Simulation summary

Q: What does GFN1-xTB (tight binding) give for trigonal W<sub>2</sub>Mo<sub>2</sub>S<sub>3</sub>Se<sub>5</sub> [P3m1] (pressure: 8 GPa)?
A: The cell volume per atom is 16.6 A^3/atom.

Task: estimate the PBEsol result for orthorhombic CoNi<sub>3</sub>Si<sub>8</sub> [Pmmm] (pressure: 10 GPa).
Answer: cell volume per atom 12.1 A^3/atom

Task: estimate the GFN1-xTB (tight binding) result for monoclinic GaIn<sub>3</sub>N<sub>4</sub> [Pm].
Answer: cell volume per atom 16.1 A^3/atom

Task: estimate the PET-MAD-S 1.6 (machine-learned potential) result for monoclinic WMo<sub>3</sub>N<sub>4</sub> [P2/m] (remark: doubtful: the cells may differ in a second way, such as a distortion that only some of them made, so their differences needn't come from the stated change).
Answer: cell volume per atom 10.0 A^3/atom

Q: What does PBE give for hexagonal HgZnS<sub>2</sub> [P6<sub>3</sub>mc] (pressure: 1.5 GPa)?
A: The cell volume per atom is 22.8 A^3/atom.

Q: What does PBE give for rhombohedral LiNbWO<sub>6</sub> [R3]?
A: The cell volume per atom is 12.1 A^3/atom.
Measurements on LiNbWO6 (P-421m) find a volume of 11.29 Å³/atom (diffraction).

Q: What does LDA give for cubic InF<sub>3</sub> [Pm-3m] (biaxially strained by -2.4% in the (001) plane)?
A: The cell volume per atom is 16.6 A^3/atom.
Experimentally, unstrained InF3 (R-3c) has a volume of 15.19 Å³/atom (diffraction).

Q: What does LDA give for orthorhombic GeSiC<sub>2</sub> [Pmm2]?
A: The cell volume per atom is 11.5 A^3/atom.

Task: estimate the PBEsol result for CaSrTi2O6 [Fm-3m].
Answer: cell volume per atom 11.6 A^3/atom

Task: estimate the SevenNet-0 (machine-learned potential) result for orthorhombic MoCr<sub>3</sub>O<sub>8</sub> [Cmmm] (pressure: 6 GPa).
Answer: cell volume per atom 10.3 A^3/atom

Task: estimate the PBEsol result for rhombohedral Ti<sub>2</sub>CO [R-3m] (biaxially strained by +2% in the (11-20) plane).
Answer: cell volume per atom 10.1 A^3/atom

Q: What does PBE give for InGaZnO4 [R3m]?
A: The cell volume per atom is 12.3 A^3/atom.

Q: What does LDA give for 1T-PtSe<sub>2</sub> [P-3m1]?
A: The cell volume per atom is 19.1 A^3/atom.
In experiments on PtSe2 (P-3m1), the volume is 20.18 Å³/atom (diffraction).

Q: What does PBEsol+U give for cubic ScNiP [F-43m]?
A: The cell volume per atom is 14.4 A^3/atom.

Task: estimate the PET-OMat-S (machine-learned potential) result for rhombohedral AgVP<sub>2</sub> [R-3m].
Answer: cell volume per atom 15.5 A^3/atom

Q: What does LDA give for orthorhombic AsTaO<sub>4</sub> [Cmmm] (pressure: 1.5 GPa)?
A: The cell volume per atom is 11.8 A^3/atom.